Computed values

r2SCAN run on Ge3 W4 [P4/nmm] finished: average volume per atom = 15.3 Å3/atom
r2SCAN run on Cu3 In1 O6 [P-1] finished: average volume per atom = 12.8 Å3/atom
r2SCAN run on Cu10ZnAl7Ti2Se20 [I-4] finished: average volume per atom = 21.8 Å3/atom
r2SCAN run on Ag1 Na1 O2 Xe1 [P21/c] finished: average volume per atom = 23.8 Å3/atom
r²SCAN+U run on CuSiO3 [Pnma] finished: average volume per atom = 10.3 Å3/atom; vs experiment: CuSiO3 (R-3): volume = 15.50 Å³/atom (diffraction)
r2SCAN run on Co3 Pd5 [P4/mmm] finished: average volume per atom = 13.6 Å3/atom
r2SCAN run on Al2 B2 Mn4 Mo2 Zn3 [Cmmm] finished: average volume per atom = 13.0 Å3/atom
r2SCAN run on Al2 O5 Si1 [Pbam] finished: average volume per atom = 9.3 Å3/atom; vs experiment: Al2 O5 Si1 (P-1): volume = 9.13 Å³/atom (diffraction)